Simulation summary

orthorhombic TiTa2Al9 in No. 69 by DFT (PBEsol) => bulk modulus B_0 130 GPa
monoclinic LaPb2TaO6 in No. 12 by MACE-MPA-0 (machine-learned potential) => bulk modulus B_0 105 GPa
InN by DFT (PBE) => bulk modulus B_0 122 GPa [lab value: bulk modulus 126 GPa (powder)]
hexagonal Au3Ag3In2 in No. 187 by PET-OMat-S (machine-learned potential) => bulk modulus B_0 89 GPa
Zr2TiN2O in I4/mmm by SevenNet-l3i5 (machine-learned potential) => bulk modulus B_0 249 GPa
1T-SnSe2 in P-3m1 by SevenNet-l3i5+D3(BJ) (machine-learned potential) => bulk modulus B_0 30 GPa
tetragonal MgSnS2 in No. 123 by MACE-MPA-0 (machine-learned potential) => bulk modulus B_0 55 GPa
rhombohedral Zr2Ti4NbN7 in No. 166 by PET-OMAD-S (machine-learned potential) => bulk modulus B_0 258 GPa